{"compound": "HgV2O2F8", "space_group": "P-1", "method": "r2SCAN+rVV10", "computed min. direct gap [eV]": 3.33, "computed E_gap with SO coupling [eV]": 3.23}
{"compound": "orthorhombic RbCu2VS4 (rubidium copper vanadium sulfide)", "space_group": "Ama2", "method": "HSE06", "computed min. direct gap [eV]": 2.22, "computed E_gap with SO coupling [eV]": 2.14, "observed": "band gap 1.45 eV (optical measurement)"}
{"compound": "triclinic MnP2O7", "space_group": "P-1", "method": "r2SCAN+U", "computed min. direct gap [eV]": 2.40}
{"compound": "triclinic Cu9Ti2O6(B2O5)2(BO3)2", "space_group": "P-1", "method": "r2SCAN+U", "computed min. direct gap [eV]": 2.00}
{"compound": "monoclinic CrBrF6", "space_group": "P21", "method": "r2SCAN+rVV10", "computed min. direct gap [eV]": 2.86}
{"compound": "C14H10FNOS", "space_group": "P-1", "method": "HSE06", "computed min. direct gap [eV]": 3.36, "computed E_gap with SO coupling [eV]": 3.30}
{"compound": "NaPbPdO4", "space_group": "C2/c", "method": "HSE06", "computed min. direct gap [eV]": 1.72}
{"compound": "monoclinic Hg3PuTe2F6", "space_group": "C2/m", "method": "HSE06", "computed min. direct gap [eV]": 2.38}
{"compound": "Al2SnTe", "space_group": "I-42d", "method": "HSE06", "computed min. direct gap [eV]": 1.71, "computed E_gap with SO coupling [eV]": 1.47, "computed minimum direct band gap with spin-orbit coupling [eV]": 1.53}
{"compound": "RbKTe5", "space_group": "Cm", "method": "HSE06", "computed min. direct gap [eV]": 0.93, "computed E_gap with SO coupling [eV]": 0.61, "computed minimum direct band gap with spin-orbit coupling [eV]": 0.88}
{"compound": "trigonal NaAgTiCl6 (sodium silver titanium chloride)", "space_group": "P312", "method": "HSE06", "computed min. direct gap [eV]": 2.40, "computed E_gap with SO coupling [eV]": 2.26}
{"compound": "monoclinic V2O4(OH)", "space_group": "C2/m", "method": "HSE06", "computed min. direct gap [eV]": 1.73}
{"compound": "Rb2RuBrCl5", "space_group": "I4mm", "method": "HSE06", "computed min. direct gap [eV]": 1.74}
{"compound": "monoclinic Sr3CeTh2As6 (strontium cerium thorium arsenide)", "space_group": "C2/m", "method": "HSE06", "computed min. direct gap [eV]": 1.24, "computed E_gap with SO coupling [eV]": 0.77, "computed minimum direct band gap with spin-orbit coupling [eV]": 1.10}
{"compound": "triclinic Cs4(HSeO4)(HSO4)3", "space_group": "P1", "method": "HSE06", "computed min. direct gap [eV]": 6.31, "computed E_gap with SO coupling [eV]": 6.31}
{"compound": "Ce2CI2", "space_group": "R-3m", "method": "HSE06", "computed min. direct gap [eV]": 0.79}